Computed values

crystal; symmetry; case; method; remark; result; experiment
SnGeSi₂O₈; Cmmm; under an applied pressure of 5 GPa; HSE06@PBE; -; calculated VBM–CBM gap 4.74 eV; -
titanium tungsten iridium silicide Ti₄W₃IrSi₈; Pm; +1% strain applied along the [010] axis; PET-MAD-S 1.6 (machine-learned potential); doubtful: it relaxed to a cell whose proportions differ from the given one's by over 8%; "elastic strain energy 0.364 meV/atom; stress along the uniaxial loading direction (positive for tension) 0.692 GPa"; -
intermetallic Ni₅CuSn₆; P3̄m1; -; r²SCAN; -; average DOS within approximately ±0.4 eV of the Fermi level 0.458 states/eV per atom; -
tantalum arsenide TaAs; I4₁md; -; LDA; -; "lattice parameter a 3.409 Å; lattice constant c 11.54 Å; calculated density 12.68 g cm⁻³; average nearest-neighbor distance 2.581 Å; shortest bond length from Ta to its first coordination sphere 2.581 Å; largest Ta–ligand distance in the first coordination shell 2.589 Å"; a = 3.436, c = 11.644 Å
GeSi₃; Pmm2; under an applied pressure of 2 GPa; PBEsol; doubtful; conduction-band effective mass 0.32 m_0; -
ZrGeO₄; Pmn2₁; (100) plane strained biaxially by +3%; r²SCAN; -; "largest Zr–ligand distance in the first coordination shell 2.207 Å; lattice strain perpendicular to the (100) planes -1.952 %"; -
tetragonal SrTiO₃; -; -; LDA; -; calculated lowest direct band-gap energy E_dir 2.006 eV; band gap = 3.2 eV (single crystal, 4.2 K, spectroscopic ellipsometry)
zirconium tantalum carbide ZrTa₄C₅; R3̄m; (0001) plane strained biaxially by +3%; PBEsol; -; "lattice parameter a 3.262 Å; lattice constant c 38.03 Å; calculated density 12.44 g cm⁻³; average nearest-neighbor distance 2.260 Å; shortest bond length from C to its first coordination sphere 2.246 Å; largest C–ligand distance in the first coordination shell 2.328 Å"; -
intermetallic NaScAl₄; Pm; -; PET-MAD-S 1.6 (machine-learned potential); -; lowest optical-branch frequency at the BZ center (negative for an imaginary mode) 78.72 cm-1; -
hafnium zirconium nitride Hf₄ZrN₅; Immm; (001) in-plane biaxial strain of +1.5%, no out-of-plane cell relaxation; r²SCAN; -; "average DOS within approximately ±0.2 eV of the Fermi level 0.289 states/eV per atom; elastic strain energy 10.01 meV/atom; half-trace of the in-plane stress tensor (compression negative) 9.309 GPa"; -
intermetallic CoCuAl₂; P4/mmm; -; PBEsol; -; net magnetization 0.08 μ_B/atom; -
Sc₃C₂Br; P3̄m1; using the Sc₃C₂Cl cell parameters; HSE06; -; calculated lowest direct band-gap energy E_dir 1.282 eV; -
intermetallic CoNiAl₃; R3m; (0001) in-plane biaxial strain of -3%, no out-of-plane cell relaxation; PBEsol; -; net magnetization 0.24 μ_B/atom; -
magnesium nickel oxide MgNiO₂; R3̄m; -; PBE; doubtful; relative energy vs. P3m1 ordering -15.34 meV/atom; -
titanium vanadium oxide TiV₃O₈; Cm; -; WC; -; "average DOS within approximately ±0.4 eV of the Fermi level 0.403 states/eV per atom; spin polarisation in the vicinity of the Fermi level 88.29 %; maximum local spin moment 1.101 μB"; -
CuFeSe2O8; C2/m; -; PBE+U; -; mean atomic volume 13.1 A^3/atom; -